monoclinic InGa₅P₃As₃ (space group Pm, No. 6) / GGA-PBEsol / cell volume per atom: 22 Å^3/atom
CaZnSi₂O₆ clinopyroxene / rigid-ion Morse (force field) / cell volume per atom: 11 Å^3/atom; vs experiment: volume = 11.18 Å³/atom (diffraction)
tetragonal KMnAs (space group P4/nmm, No. 129), cell parameters taken from KMnSb / GGA-PBEsol / net magnetization: 0.0 μB per atom
tetragonal RhCuAl₂ (space group P4/mmm, No. 123) / RPBE / electronic density of states near the Fermi level (within about 0.2 eV): 0.308 states/eV per atom / Fermi velocity averaged over the Fermi surface: 6.991 10⁵ m/s
Pb2ZrSnO6 (space group P4mm) / GGA-PBEsol / cell volume per atom: 14 Å^3/atom
CaMnN2 (space group P63/mmc), spins ferromagnetic / GGA-PBE / cell volume per atom: 11 Å^3/atom
trigonal Co₉Cu₅ (space group P3m1, No. 156), -2.4% biaxial strain parallel to (0001) / r2SCAN meta-GGA / electronic density of states near the Fermi level (within about 0.4 eV): 0.661 states/eV per atom / degree of spin polarisation around EF: -59.78 % / largest single-site spin moment (m_max): 1.917 μB
monoclinic CuC₅N₃H₄S (space group P2₁, No. 4), +0.5% biaxial strain parallel to (001) / PBE+D3(BJ) / E(ε) − E(0): 0.027 meV atom⁻¹ / average in-plane normal stress (+ tensile, − compressive): 0.197 GPa